B2O5SrZn (C2) by a hybrid's calculation of manganese's light (HSE06 ΔSCF on r²SCAN+U's structure, scaled to measurement) (remark: relaxed in a mixed state, so perhaps too high) => energy of Mn²⁺'s emission 1.467 eV
Cd3Mg2Se5 (I-4m2) by a hybrid's calculation of manganese's light (HSE06 ΔSCF on r²SCAN+U's structure, scaled to measurement) => energy of Mn²⁺'s emission 2.182 eV
Mg4O5Zn (C2/m) by a hybrid's calculation of manganese's light (HSE06 ΔSCF on r²SCAN+U's structure, scaled to measurement) => energy of Mn²⁺'s emission 1.663 eV
CuGaMg2S4 (I-42m) by a hybrid's calculation of manganese's light (HSE06 ΔSCF on r²SCAN+U's structure, scaled to measurement) => energy of Mn²⁺'s emission 2.11 eV
orthorhombic perovskite CaO3Zr by a hybrid's calculation of manganese's light (HSE06 ΔSCF on r²SCAN+U's structure, scaled to measurement) => energy of Mn²⁺'s emission 1.888 eV
colquiriite-type CaF6GaLi by a hybrid's calculation of manganese's light (HSE06 ΔSCF on r²SCAN+U's structure, scaled to measurement) => energy of Mn²⁺'s emission 2.432 eV
Ca2O3Zn (Cmc21) by a hybrid's calculation of manganese's light (HSE06 ΔSCF on r²SCAN+U's structure, scaled to measurement) => energy of Mn²⁺'s emission 1.71 eV
monazite-type CaSeO4 (P21/c), ion: Mn2+, site: Ca by a hybrid's calculation of manganese's light (HSE06 ΔSCF on r²SCAN+U's structure, scaled to measurement) => energy of Mn²⁺'s emission 2.12 eV